Simulation summary

Calculations on NiAs-type CrTe with DFT-LDA yield a mean atomic volume of 19.6 Å³/atom. Experiment gives it a volume of 21.31 Å³/atom (diffraction).
With BEEF-vdW, we obtain for NdInOSe2 (space group #129) (pressurized to 1.5 GPa) a mean atomic volume of 22.5 Å³/atom.